First-principles data

compound	symmetry	system	method	theoretical minimum direct energy gap [eV]	measured
TlGaCl2F4	C2/m, #12	-	LDA	1.161	-
cubic perovskite SrGeO3	-	at a pressure of 10 GPa	TPSSh	2.879	SrGeO3 (cubic perovskite, Pm-3m) at ambient pressure: smallest direct gap 3.5 eV
AlBP2	P3m1	at 2.5 GPa	HSE06	2.220	-
HgMg3S2Se2	Pmm2, #25	-	r²SCAN	1.844	-
Be3Cd2Zn2S7	R3m, #160	fixed Be3Cd2Zn2Se7 cell	HSE06	2.601	-
GaAl5P6	P-4m2, #115	at a pressure of 4 GPa	M08-SO	4.105	-
WMoTe4	R3m	-	evGW0@r2SCAN	1.504	-
Li3Sb	Fm-3m, #225	(001) biaxial strain, ε = +2%	GW (G0W0@PBE)	3.075	Li3Sb (Fm-3m): smallest direct gap 3.1 eV (film, optical)